{"compound": "ordered Ba0.75Sr0.25Mg2", "space_group": "R3m", "system": "Mg_i^0, relative to the pure elements, supercell of 48 atoms", "method": "HSE", "remark": "doubtful: it includes the strain energy of another functional's geometry", "defect formation energy [eV]": 1.61}
{"compound": "Hf3TiN", "space_group": "Amm2", "method": "PET-OMAD-S (machine-learned potential)", "volume [Å³/atom]": 17.1}
{"compound": "GaAl7P8", "space_group": "P-42m", "system": "Hg substituting for Al (site 2 of 4), 1 in 14", "method": "PBEsol+D3(BJ)", "calculated widest gap near the Fermi level [eV]": 1.225, "calculated gap between filled and empty levels [eV]": 0.000}
{"compound": "ZnTiF6", "space_group": "Fm-3m", "system": "neutral Zn-on-Ti antisite, 32-atom cell", "method": "r²SCAN", "remark": "doubtful: two programs disagree under PBEsol", "net spin moment of the cell [μB]": 2, "largest spin moment on one atom [μB]": 0.271}
{"compound": "B4PAs2Sb", "space_group": "R3m", "system": "(11-20) surface, 6.8 Å film", "method": "HSE", "electron affinity [eV]": 4.51}
{"compound": "Li4Ca3Si2N6", "space_group": "C2/m", "system": "P_N (4-fold site), 1-in-12 replacement", "method": "r²SCAN", "lattice constant a [Å]": 5.928, "lattice constant b [Å]": 9.766, "lattice constant c [Å]": 6.043, "mean distance from the doped site to its 2 nearest neighbours [Å]": 2.259, "change in volume per atom [%]": 5.029}
{"compound": "Y5CS5", "space_group": "C2/m", "method": "GGA-PBEsol", "volume [Å³/atom]": 21.3}
{"compound": "chalcopyrite CuGaS2", "method": "DFT-LDA", "calculated widest gap near the Fermi level [eV]": 0.704, "calculated gap between filled and empty levels [eV]": 0.704, "lab value": "band gap 2.47 eV (295 K, E0(A) transition)"}